Computed values

TiMo4Al (C2/m) (under uniaxial strain of +1.5% in the [001] direction) was studied in PET-OMat-S (machine-learned potential), where its average volume per atom equals 16 Å3/atom.
Within PET-OMat-S+D3(BJ) (machine-learned potential), C24H18N6 (P-1) (-1.2% biaxial strain in the (010) plane) (remark: doubtful: it relaxed to a cell whose proportions differ from the given one's by over 8%) is found to have an average volume per atom of 10 Å3/atom. When unstrained C24H18N6 (P-1) is measured, the volume is 10.20 Å³/atom (298 K, diffraction).
Within PBEsol, GdCo2Ge2 (I4/mmm) is found to have an average volume per atom of 15 Å3/atom.
Within PET-OMAD-S (machine-learned potential), CsHgTlCl6 (P312) is found to have an average volume per atom of 34 Å3/atom.